Ti2V2C3 in C2/m, (31-1) surface by PET-MAD, on structures that it relaxed and DFT didn't (remark: on (31−1), next to Ti and V) → barrier to splitting adsorbed CO by a learned potential, which relaxed the structures 0.70 eV, transition-state energy for splitting CO by a learned potential, which relaxed the structures -1.41 eV, energy of CO's fragments side by side by a learned potential, which relaxed the structures -5.21 eV
KV₃O₈ (potassium trivanadate) in P2₁/m by HSE06 → calculated least direct gap 3.62 eV; vs experimental value: smallest direct gap 2.23 eV (powder, diffuse reflectance)
Mg₂Ir₅GeB₂ in P4/mbm, neutral magnesium vacancy by r2SCAN → change of the net moment by a vacancy 0.00 μB
NbPd6Ag in P4/mmm, (111) surface by r2SCAN → surface energy 1.82 J/m²
ordered Mg₀.₇₅Cd₀.₂₅S in P4̄3m, tungsten dopant on a magnesium site by the study of a defect (r2SCAN, against HSE06's band edges) → defect's formation energy in mid-gap, under the growth that favours it 2.95 eV
In₂(TeO₃)₃ in Pnma by r2SCAN → calculated band gap 3.57 eV
DyCu₂Si₂ in I4/mmm by r2SCAN → bulk modulus 127 GPa
(311̄)-oriented Zr₂CuSi₂ surface in C2/m by r2SCAN → work function 4.13 eV
(111)-oriented PrMgGe surface in P4/nmm by r2SCAN → surface energy 0.85 J/m²
Ag3InI6 in C2, (11-2) surface by r2SCAN+rVV10 → surface energy 0.22 J/m²
Zn₁₆Be₁₆OTe₃₁ in Imm2 by HSEsol → magnetic moment 0.00 μB per atom
GaAl2N3 in Cm by r2SCAN+rVV10 → magnetic moment 0.00 μB per atom
BaTi₂O₅ (barium dititanate) in C2 by r2SCAN → formation energy -3.40 eV per atom
AgH₇C₅O₂ in P2₁/c by r2SCAN+rVV10 → volume 8.7 Å³ per atom
rock-salt CaO in Fm-3m, In on Ca's site by the study of a defect in HSE06 (with r2SCAN's lattice and size correction) → defect's donor level by HSE06, below the conduction-band bottom 1.13 eV, defect's acceptor level by HSE06, above the valence-band top 4.18 eV, defect's deepest level by HSE06, from the nearer band edge 1.13 eV
Ta₄GaC₃ in P6₃/mmc, aluminum interstitial defect by r2SCAN (remark: with one Ga atom pushed out of its site, with the framework broken) → binding energy of one added Al atom -2.18 eV
SrLaFeO₄ in I4mm by r2SCAN+U → bulk modulus 151 GPa
Ba₄Hf₃O₁₀ in I4/mmm by r2SCAN+rVV10 → volume 15.3 Å³ per atom
Na₂ReO₃ in P6₃/mcm by r2SCAN → depth of the self-trapped hole's level 1.43 eV, hole self-trapping energy 0.59 eV, depth of the level of a hole self-trapped on O 0.00 eV
La2FeGaO6 in P21/c by r2SCAN+U → density 6.88 g/cm³, energy above competing phases 11 meV/atom
Mg₅CdS₆ in C2/m by r2SCAN+rVV10 → shear modulus 54 GPa, Young's modulus 133 GPa
Pt5Cu3 in R-3m, interstitial F by r2SCAN → binding energy of one added F atom 0.53 eV, volume that one added F atom takes up 8.5 Å³, change of the cell's net moment with one F atom added 0.00 μB
Sc5HfN6 in C2/m, (131) surface by RPBE (remark: on (131), next to N and Sc) → barrier to splitting gaseous H2 in RPBE 0.704 eV, transition-state energy for splitting H2 in RPBE 0.70 eV, energy of H2's fragments side by side in RPBE 0.56 eV
half-Heusler LiMgBi in F4̄3m by r2SCAN → volume 25.9 Å³ per atom